Ga₂Al₃As₅ (Cm), at 1 GPa; HISS+SOC; calculated band gap 2.20 eV
In3Ga3S3Te2Se (P31m); HSE06+D3(BJ); calculated band gap 1.03 eV
SiSe₂ (Ibam), at 4 GPa; GW (G₀W₀@HSE06); calculated band gap 2.72 eV; vs experiment: SiSe2 (phase not stated) at ambient pressure: band gap 2.4 eV
TaW₂Mo (Immm), at 4 GPa; HISS; calculated band gap 0.00 eV
Ca3AlO4F (I4/mcm), on the lattice of Sr3AlO4F; HSE06 hybrid DFT; calculated band gap 4.95 eV
RbTlPb₂Cl₆ (R3), lattice parameters set to KTlPb₂Cl₆ values; HSE06 hybrid DFT; calculated band gap 3.64 eV
Li3PTeSe3 (Cm), -0.75% biaxial strain in the (100) plane; LAK; calculated band gap 2.12 eV
Mg₂ZnO₃ (Pmmm); r2SCANh; calculated band gap 4.07 eV
Cs₃Ag₃Sb₂ (R3̄m); DD-RSH-CAM; calculated band gap 2.14 eV
MgZnCdGe₃As₆ (P1); DFT (PBEsol); calculated band gap 0.00 eV
Si₂CGe (P3m1), (0001) in-plane biaxial strain of +1.6%; vdW-DF3-opt1; calculated band gap 0.00 eV
GeClBr (Pmn2₁); DFT-LDA; calculated band gap 1.78 eV
AuCNS (Pnnm); HSE06 hybrid DFT; calculated band gap 2.23 eV
Zr₂SnSe₃Te₃ (P3m1); r2SCAN+rVV10; calculated band gap 0.00 eV
CsLiGa₂S₄ (I4̄); PBE0; calculated band gap 3.86 eV
2H-WS2 (P63/mmc), at 1.5 GPa; HSE06+D3(BJ); calculated band gap 1.45 eV; vs experiment: WS2 (P63/mmc) at ambient pressure: band gap 1.38 eV
delafossite CuGaO₂; DD-PBE0; calculated band gap 2.54 eV; vs experiment: band gap 2.55 eV (powder, optical absorption)
Al₂O₃ (R3m), (101̄0) in-plane biaxial strain of +2.4%; DFT (PBEsol); calculated band gap 3.87 eV; vs experiment: unstrained Al2O3 (phase not stated): band gap 8.7 eV (approximate value)
CaFe₂Si₂ (I4/mmm); HSE06 hybrid DFT; calculated band gap 0.00 eV
CuSiAsSe (R3m), on the lattice of CuSiAsS; HLE17; calculated band gap 0.00 eV
Ag₂Au₃Zn (P4/mmm), lattice parameters set to Ag₂Pd₃Zn values; r2SCAN+rVV10; calculated band gap 0.00 eV
rocksalt AlN, -0.8% uniaxial strain parallel to [111]; HSE06 hybrid DFT; calculated band gap 6.10 eV; vs experiment: unstrained AlN (2H, P63mc): band gap 6.2 eV (300 K)
Pt₃Cd (P4/mmm), lattice parameters set to Pt₃Au values; HSE06 hybrid DFT; calculated band gap 0.00 eV
WTi₂Ru₅ (Fmm2); HSE06 hybrid DFT (remark: doubtful: it relaxed to a cell whose proportions differ from the given one's by over 8%); calculated band gap 0.00 eV